Computed values

Compound; Space group; System; Theory; Remark; V/N [Å^3/atom]; expt.
Sn2Au3Ni3; R-3m; +2% biaxial strain in the (10-10) plane; MACE-MPA-0 (machine-learned potential); -; 17.1; -
YScTa2O8; P2; +1% biaxial strain in the (001) plane; SevenNet-0 (machine-learned potential); -; 12.8; -
Ta2Si3C5; R3m; -; PBE; -; 12.0; -
V3Bi3N8; Pm; -; PET-OMAD-S (machine-learned potential); -; 16.2; -
ordered Hf0.5Ti0.5O2; Cmmm; -; r2SCAN; -; 11.5; -
MoGeO4; Cmmm; -; SevenNet-0 (machine-learned potential); doubtful: it relaxed to a cell whose proportions differ from the given one's by over 8%; 10.9; -
Fe6PtNi; P4/mmm; -1% uniaxial strain along [100]; SevenNet-0 (machine-learned potential); -; 12.3; -
WSeTe; P6_3mc; +2% uniaxial strain along [11-20]; PBE+D3(BJ); -; 22.2; -
CuPt-type GaAs0.5Sb0.5; -; -1% uniaxial strain along [0001]; PBEsol; -; 25.5; -
CdZn2S3; R3; -1% biaxial strain in the (0001) plane; Stillinger-Weber (force field); -; 21.2; -
PtNi2GeSi2; Pmm2; at 4 GPa; PBEsol; -; 12.6; -
olivine FeLiPO4; -; -3% biaxial strain in the (001) plane; PET-OMat-S (machine-learned potential); not the ground state; 10.3; unstrained FeLiPO4 (Pnma): volume = 10.39 Å³/atom (293 K, diffraction)